Simulation summary

Q: What does DFT-r2SCAN give for RhSiP (Pmn2$_{1}$)?
A: The density is 5.99 g/cm³, the energy above competing phases is 123 meV/atom, the cohesive energy is 5.07 eV/atom and the states at Fermi level is 0.18 per eV per atom.

Q: What does DFT-r2SCAN give for Ni$_{11}$O$_{10}$ (P$\bar{3}$m1)?
A: The density is 6.94 g/cm³, the energy above competing phases is 44 meV/atom and the cohesive energy is 4.86 eV/atom.

Q: What does DFT-HSE06 give for Ca$_{8}$PbSn$_{3}$O$_{16}$ (P2/m)?
A: The computed band gap is 3.7 eV.

Q: What does DFT-r2SCAN give for YScC (R3) (remark: the magnetic order is undecided)?
A: The largest atomic moment is 0.11 μB, the magnetisation is 0.09 T and the size of the spin polarisation at Fermi level is 21 %.

As measured, YMnGe (Pnma) has a volume of 19.69 Å³/atom (diffraction).
Task: estimate the DFT-r2SCAN result for YMnGe (P4/nmm).
Answer: volume 20 Å³ per atom

Q: What does DFT-HSE06 give for NH$_{4}$Cd$_{2}$F$_{5}$ (Pmmn)?
A: The computed least direct gap is 6.04 eV and the computed band gap with spin-orbit coupling is 5.76 eV.

Task: estimate the DFT-HSE06 result for Hf$_{3}$GeO$_{8}$ (I$\bar{4}$2m).
Answer: volume 11 Å³ per atom

Q: What does DFT-r2SCAN give for the Cu$_{4}$Mg$_{4}$NiO$_{9}$ (80$\bar{1}$) surface (C2/m)?
A: The ionization potential is 4.9 eV.

Q: What does DFT-r2SCAN give for Cd$_{3}$GeTe$_{4}$ (P$\bar{4}$3m)?
A: The density is 5.29 g/cm³, the energy above competing phases is 104 meV/atom and the cohesive energy is 2.36 eV/atom.

Q: What does r2SCAN+rVV10 give for Rh$_{3}$Te$_{8}$ (R$\bar{3}$)?
A: The net moment is 0.0 μB per atom.

Q: What does DFT-r2SCAN give for the HfNi$_{3}$ (10$\bar{1}$3) surface (P6$_{3}$/mmc) (non-spin-polarized)?
A: The surface energy is 2.6 J/m².

Task: estimate the DFT-HSE06 result for PmCuO$_{2}$ (R$\bar{3}$m) (remark: 4f levels left out).
Answer: computed least direct gap 3.86 eV and computed band gap with spin-orbit coupling 3.71 eV

Q: What does DFT-r2SCAN give for RhIr$_{7}$BeHgAl$_{6}$ (P4/nmm)?
A: The density is 13.86 g/cm³, the energy above competing phases is 68 meV/atom, the cohesive energy is 5.89 eV/atom and the states at Fermi level is 0.19 per eV per atom.

Task: estimate the r2SCANh result for Ba$_{16}$LaBi$_{8}$In$_{7}$O$_{48}$ (Fm$\bar{3}$m).
Answer: density 7.60 g/cm³ and energy above competing phases 7 meV/atom

Task: estimate the DFT-r2SCAN result for Ti3GeO8 (C222).
Answer: volume 11 Å³ per atom

Task: estimate the DFT-r2SCAN result for Ba$_{3}$SrTi$_{6}$HO$_{13}$ (Cmmm).
Answer: energy of formation -3.1 eV per atom